DFT results

Task: estimate the DFT-PBEsol result for Ir5CuAl4 [P4/mmm] (-1% isotropic strain within the (001) plane).
Answer: calculated band gap E_g 0.0 eV

Q: What does evGW@r2SCAN give for coesite (SiO2) [C2/c] (-1.6% biaxial strain in the (010) plane)?
A: The calculated E_g^dir is 10.00 eV.
As measured, unstrained SiO2 (P42/mnm) has an optical gap of 8.75 eV (single crystal, 290 K, optical absorption threshold).

Task: estimate the PET-OMat-S (machine-learned potential) result for SrCaTe4 [P4/nbm] (remark: without LO-TO splitting).
Answer: highest optical phonon frequency at Γ 182 1/cm

Task: estimate the DFT-PBEsol result for D022 NbAl3 [I4/mmm] (+0.75% shear strain between [100] and [001]).
Answer: D(E) averaged from about 0.2 eV below to about 0.2 eV above E_F 0.163 states/eV per atom, average electron speed at the Fermi level 2.920 10⁵ m/s, E_strain 0.303 meV/atom and tangential stress 0.825 GPa

Task: estimate the HISS result for C5H5NO3 [P-1] (remark: doubtful).
Answer: harmonic average of the effective mass of holes over crystal directions 4.735 m_e

Q: What does DFT-PBEsol give for Sr2CaB2Se6 [C2/m]?
A: The harmonic average of the effective mass of holes over crystal directions is 0.511 m_e.

Q: What does PET-MAD-S 1.6 (machine-learned potential) give for Hf5Ir [C2/m]?
A: The atomic volume is 20 Å³ per atom.

Q: What does evGW@r2SCAN give for Ag2TiCl6 [R-3] (at the lattice parameters of Ag2ZrCl6)?
A: The calculated E_g^dir is 4.542 eV.

Task: estimate the AM05 result for Sn4Si3 [R3m].
Answer: D(E) averaged from about 0.4 eV below to about 0.4 eV above E_F 0.119 states/eV per atom

Task: estimate the optB88-vdW result for SnGe6Se3Te4 [R3m] (remark: doubtful: it includes the strain energy of another functional's geometry).
Answer: formation energy from the elements -0.2 eV/atom

Task: estimate the DFT (r2SCAN) result for Ni2In3 [P-3m1].
Answer: a-axis lattice constant 4.378 angstrom, unit-cell parameter c 5.316 angstrom, ρ 8.693 g/cm3, mean nearest-neighbor separation 2.632 angstrom, shortest bond length from Ni to its first coordination sphere 2.631 angstrom and longest Ni bond length in the first coordination shell 2.942 angstrom
Experimentally, it has a = 4.387, c = 5.295 Å (δ', D5_13).

Q: What does PET-MAD-S 1.6 (machine-learned potential) give for K3RbMgP2 [R3m]?
A: The VRH shear modulus G is 6.35 GPa, the Hill Young's modulus E_H is 16.88 GPa, the elastic constant C11 is 27.80 GPa, the elastic constant C12 is 11.33 GPa, the elastic constant C13 is 8.73 GPa and the elastic constant C33 is 36.55 GPa.

Task: estimate the DFT (r2SCAN) result for La2Pt3Ag3 [Amm2].
Answer: D(E) averaged from about 0.2 eV below to about 0.2 eV above E_F 0.458 states/eV per atom

Q: What does PET-OMat-S (machine-learned potential) give for In4B3P6Sb [R3m]?
A: The bulk modulus B is 73 GPa.

Task: estimate the DFT (r2SCAN) result for InBi (indium monobismuthide) [P4/nmm] (ε = +2% along [110], all other strain components zero) (remark: doubtful: the k-mesh, or the interpolation on it, may be too coarse).
Answer: D(E) averaged from about 0.2 eV below to about 0.2 eV above E_F 0.241 states/eV per atom and average electron speed at the Fermi level 5.849 10⁵ m/s

Task: estimate the DFT-PBEsol result for RuNi2AlC [P4/mmm].
Answer: formation energy from the elements -0.2 eV/atom